First-principles data

Compound  Space group  System  Functional  Result  experimental value
Zn2SeTe  P3m1  neutral Te vacancy (site 1 of 3), 36-atom cell  revPBE+D3(BJ)  calculated largest eigenvalue gap in the neighborhood of the Fermi level 0.553 eV; calculated electronic gap between occupied and empty levels 0.553 eV  undoped ZnSe0.5Te0.5 (alloy, F-43m): band gap = 2.12 eV
tetragonal ordered Rb₁.₅K₁.₅AuO  P-4m2  neutral K-on-Rb antisite (site 1 of 2), 30-atom cell, from the pure elements  PBE  formation enthalpy -0.08 eV  -
θ-Al<sub>2</sub>O<sub>3</sub>  -  -  r2SCAN  calculated smallest direct gap 5.457 eV  Al2O3 (R-3c): band gap = 8.8 eV
HfZrO4  Pmmn  -  SevenNet-l3i5 (machine-learned potential)  cell volume per atom 11.5 A^3/atom  -